With DFT-PBEsol, we obtain for tetragonal hafnium oxide (remark: without LO-TO splitting) a highest Γ-point phonon frequency of 668 1/cm. Experiment gives HfO2 (P21/c) a highest zone-centre phonon of 773 cm⁻¹ (Raman scattering). Calculations on SrAu₂As₂ (P4/nmm) with SevenNet-l3i5 (machine-learned potential) (remark: without LO-TO splitting) yield a highest Γ-point phonon frequency of 184 1/cm. With PET-MAD-S 1.6+D3(BJ) (machine-learned potential), we obtain for AgCuBr₂ (P-4m2) (fixed AgCuCl₂ cell) (remark: without LO-TO splitting) a highest Γ-point phonon frequency of 218 1/cm. Calculations on germanium difluoride (Pnma) with DFT-PBE (remark: without LO-TO splitting) yield a highest Γ-point phonon frequency of 519 1/cm.